First-principles data

compound & space group & case & method & remark & result & experiment \\
\hline
CdGa2Te4 & P-42m & - & HSE & - & calculated smallest direct gap 1.380 eV; median energy of the optical transitions 4.673 eV & - \\
strontia (SrO) & P63/mmc, No. 194 & - & HSE & - & calculated smallest direct gap 3.998 eV; shear modulus (Hill average) 27.51 GPa; Young's modulus (Hill average) 73.52 GPa; energy relative to the rocksalt structure 63.83 meV/atom; transverse speed of sound in a polycrystal 2.551 km/s; elastic Debye temperature 312.2 K & SrO (Fm-3m): smallest direct gap = 5.79 eV (at X, at an unstated temperature, by optical measurements, on a single crystal), shear modulus = 58.7 GPa (300 K, Hill average of single-crystal elastic constants); SrO (cubic, Fm-3m): Young's modulus = 143 GPa (polycrystal, 293 K, isotropic average from single-crystal data); SrO (rock salt, Fm-3m): transverse speed of sound = 3.43 km/s (single crystal, 300 K, Hill average from single-crystal constants, ultrasonic pulse), Debye temperature = 438.5 K (296 K, from elastic constants, Hill average of single-crystal elastic constants, ultrasonic pulse) \\
Hg2Mg3S4Se & I-4m2 & - & sX-LDA & - & calculated smallest direct gap 1.944 eV & - \\
Cs3K2AuSb2 & R-3m, No. 166 & - & HSE & - & calculated smallest direct gap 1.926 eV & - \\
Ba2Al2O5 & P4/mmm, No. 123 & - & PBE0 & - & calculated smallest direct gap 3.403 eV & - \\
AlInSi2Te6 & P312, No. 149 & - & HSE06+D3 & - & calculated smallest direct gap 1.352 eV; shear modulus (Hill average) 14.21 GPa; Young's modulus (Hill average) 35.29 GPa; elastic constant C11 89.63 GPa; elastic constant C12 26.69 GPa; elastic constant C13 4.37 GPa & - \\
ScHI2 & R3m, No. 160 & - & M11-L & - & calculated smallest direct gap 2.578 eV & - \\
lithium hexafluorogermanate (Li2GeF6) & R3, No. 146 & - & HSE & - & calculated smallest direct gap 9.064 eV & - \\
gamma-glycine (C2H5NO2) & P31 & at 2 GPa & DD-r2SCANH & - & calculated smallest direct gap 9.408 eV & C2H5NO2 (P31) at ambient pressure: optical gap = 4.86 eV (UV-vis transmission) \\
C6HF2N3O6 & C2 & - & HSE06+D3 & - & calculated smallest direct gap 4.457 eV; hole mass (harmonic mean over directions) 3.722 m_e & - \\
NaLiSc2S4 & P3m1, No. 156 & - & MN15-L & - & calculated smallest direct gap 3.146 eV & - \\
Cd3CaO4 & Cmmm, No. 65 & - & WC & doubtful: the gap is so narrow that the bands may be crossed or inverted & calculated smallest direct gap 0.143 eV & - \\
ordered Sn0.5Si3.5C & Cm, No. 8 & - & HSE & doubtful & calculated smallest direct gap 0.798 eV & - \\
molybdic oxide (MoO3) & Cmcm, No. 63 & - & GW (G₀W₀@r2SCAN) & - & calculated smallest direct gap 1.564 eV & MoO3 (orthorhombic alpha-MoO3, Pnma): smallest direct gap = 3.2 eV (nanostructure, diffuse reflectance spectroscopy) \\
γ-trisilicon tetranitride & Fd-3m, No. 227 & +3% (111) biaxial strain & GGA-PBEsol & - & calculated smallest direct gap 2.515 eV & unstrained Si3N4 (cubic spinel, Fd-3m): band gap = 4.8 eV (powder, soft X-ray absorption and emission spectroscopy) \\
AuCuBi2O2S2 & P-4m2 & - & HSE06+D3(BJ) & - & calculated smallest direct gap 1.514 eV & - \\
AlSeCl7 & P1 & - & RS-DDH & - & calculated smallest direct gap 5.207 eV & - \\
KIrS2 & P-3m1 & - & GAM & - & calculated smallest direct gap 1.505 eV & - \\
SeO2 & P212121 & +1.2% shear strain between [100] and [001] & B1WC & - & calculated smallest direct gap 4.815 eV & - \\
C4H3Cl2NS & P21/c & at 3 GPa & MS2 & - & calculated smallest direct gap 3.115 eV & - \\
B20 RuGe & P213 & +0.75% uniaxial strain along [001] & HSE & doubtful & calculated smallest direct gap 0.660 eV & unstrained RuGe (B20 cubic, P213): band gap = 0.15 eV (ceramic, electrical resistivity) \\
C20H8S2 & P21/c, No. 14 & under 3 GPa pressure & HSE06+D3(BJ) & - & calculated smallest direct gap 2.528 eV & - \\
C36H32O4 & P-1, No. 2 & under 1 GPa pressure & PBEsol0 & - & calculated smallest direct gap 4.910 eV & - \\
C6H2B2Cl2S4 & P-1 & at 2 GPa & GW (G₀W₀@r2SCAN) & - & calculated smallest direct gap 4.600 eV & - \\
lithium aluminum diselenide (LiAlSe2) & I-42d, No. 122 & - & GW (G₀W₀@HSE06) & - & calculated smallest direct gap 4.583 eV & LiAlSe2 (Pna21): band gap = 3.6 eV (powder, optical band gap) \\
C7H5P & Pc & +1% uniaxial strain along [010], other dimensions held & r²SCAN & doubtful: the cell may not be fully relaxed & calculated smallest direct gap 3.545 eV & - \\
indium(II) selenide (InSe) & C2/m, No. 12 & -0.5% (100) biaxial strain & r2SCANh & doubtful: the k-points may have missed a band edge, or a crossing of bands & calculated smallest direct gap 2.234 eV & unstrained InSe (rhombohedral, R3m): smallest direct gap = 1.35 eV \\
ordered Ga0.5Al0.5Se & P-6m2, No. 187 & -3% equibiaxial strain in (0001), other strain components zero & HSE06+D3 & - & calculated smallest direct gap 3.118 eV; median energy of the optical transitions 6.189 eV; energy relative to the unstrained cell 18.50 meV/atom; mean in-plane stress, positive in tension -4.119 GPa & - \\
beta-gallium monosulfide & - & +1.5% uniaxial deformation along [11-20], cell otherwise fixed & HSE06+D3 & - & calculated smallest direct gap 2.630 eV; hole mass (harmonic mean over directions) 0.551 m_e; energy relative to the unstrained cell 1.697 meV/atom; uniaxial stress, positive in tension 1.791 GPa & unstrained GaS (hexagonal, P63/mmc): smallest direct gap = 3.05 eV \\
Pb2SnSe3 & P-3m1 & - & HSE & - & calculated smallest direct gap 0.462 eV & Pb2SnSe3 (alloy, Fm-3m): band gap = 0.1 eV (film, doped, 2 K, infrared Landau-level magneto-spectroscopy) \\
Cs2CdSi & Cmcm & on the lattice of Cs2ZnSi & HSE & - & calculated smallest direct gap 0.600 eV; hole mass (harmonic mean over directions) 0.475 m_e & - \\
tetragonal CaTiO3 & I4/mcm & +2.4% uniaxial strain along [100], other dimensions held & evGW@r2SCAN & - & calculated smallest direct gap 4.862 eV & unstrained CaTiO3 (orthorhombic perovskite, Pnma): smallest direct gap = 3.5 eV (Gamma-Gamma, approximate) \\